Computed values

the uranium manganese germanide UMn$_2$Ge$_2$ [I4/mmm] ((001) biaxial strain, ε$_∥$ = +3.6%, ε$_⊥$ = 0) was studied in GGA-PBEsol, where its net magnetic moment μ equals 1.19 μB per atom. In the lab, UMn2Ge2 (I4/mmm) shows a net moment of 1.2 μB/atom (roughly, at a low temperature, by pulsed-field magnetisation, on a single crystal).
intermetallic Cr$_3$Sn [Pm$\bar{3}$n] (in the Mo$_3$Sn lattice) was studied in r2SCAN+rVV10, where its net magnetic moment μ equals 2.47 μB per atom.